DFT results

Pd2AuBi [Fm-3m, cubic]
functional: HSE06 with spin-orbit coupling
calculated band gap: 0.0 eV

BiGa2S4 [P4/nnc, tetragonal]
functional: HSE06
calculated band gap: 3.3 eV

HgSn3SbP [Imm2]
functional: HSE06
calculated band gap: 0.0 eV

LaPS [Pnma, orthorhombic]
functional: DD-r²SCANH with spin-orbit coupling
calculated band gap: 0.9 eV

Ag4CdSi2S7 [Cc, monoclinic]
functional: HSE06
calculated band gap: 2.4 eV

BiOS [Cmce, orthorhombic]
functional: G0W0 with spin-orbit coupling
calculated band gap: 0.6 eV

Ca7Mg4PdO12 [P3m1, trigonal]
functional: PBE0
calculated band gap: 3.7 eV

Li7VAs4 [P4_2/nmc, tetragonal]
functional: HSE06
calculated band gap: 1.2 eV

SrBi2O6 [P-31m, trigonal]
functional: DD-r²SCANH with spin-orbit coupling
calculated band gap: 3.8 eV
lab value: optical gap = 2.0 eV (diffuse reflectance)

orthorhombic perovskite CdHfO3
functional: HSE06
calculated band gap: 4.1 eV

Y18AgCu5Si6S42 [R3, rhombohedral]
functional: r²SCANh
calculated band gap: 2.7 eV

CsCdBr3 [Pnma, orthorhombic]
functional: HSE06
calculated band gap: 4.2 eV
lab value: CsCdBr3 (P63/mmc): optical gap = 4.1 eV (experimental value quoted from earlier work)

K4SiSe4 [P4_2/nmc, tetragonal]
functional: r²SCAN+rVV10
calculated band gap: 2.7 eV

Ba4Nb14O23 [Cmmm, orthorhombic]
functional: HSE06
calculated band gap: 0.0 eV

Rb16K7BaRh8Cl48 [Cm, monoclinic]
functional: HSEsol
calculated band gap: 1.9 eV

Fe2Ge3O8 [P4_332, cubic]
functional: HSE06
calculated band gap: 2.5 eV

LiY27B53 [P-6m2, hexagonal]
functional: PBEsol
calculated band gap: 0.0 eV

Li4Zr3O8 [P2/c, monoclinic]
functional: HSE06
calculated band gap: 5.4 eV

K2HgO2 [I4/mmm, tetragonal]
functional: DD-r²SCANH with spin-orbit coupling
calculated band gap: 4.9 eV

Sr3Hf2O7 [Cmc21]
functional: HSE06
calculated band gap: 5.8 eV

As2TeSe2 [P2_1/c, monoclinic]
functional: an optimally tuned hybrid with spin-orbit coupling
calculated band gap: 2.0 eV
lab value: As2TeSe2 (amorphous): optical gap = 1.01 eV (optical absorption edge)

AgPb16Zr12Ti3O48 [P1]
functional: HSE06
calculated band gap: 1.2 eV

Rb3Na(O2)4 [I-42m, tetragonal]
functional: HSE06
calculated band gap: 2.5 eV

ZrNb3C [Pnma, orthorhombic]
functional: r²SCAN
calculated band gap: 0.0 eV

ZnAlAsSe [R3m, rhombohedral]
functional: r²SCANh
calculated band gap: 2.5 eV

Al8C3N4 [R-3m]
functional: HSE06
calculated band gap: 0.0 eV

In2SnBr6 [P2_1/c, monoclinic]
functional: r²SCAN+rVV10
calculated band gap: 2.1 eV

Mg3BiSb [P3m1, trigonal]
functional: r²SCAN
calculated band gap: 0.4 eV

Nb36B23S [Pmm2, orthorhombic], treated as non-magnetic
functional: r²SCAN
calculated band gap: 0.0 eV

cubic ScB12
functional: r²SCAN+rVV10
calculated band gap: 0.0 eV
lab value: ScB12 (phase not stated): band gap = 0 eV (a metal, no gap)

MgP2N4 [I-4, tetragonal]
functional: HSE06
calculated band gap: 5.4 eV

HfZrS6 [Pm]
functional: HSE06+D3
calculated band gap: 1.9 eV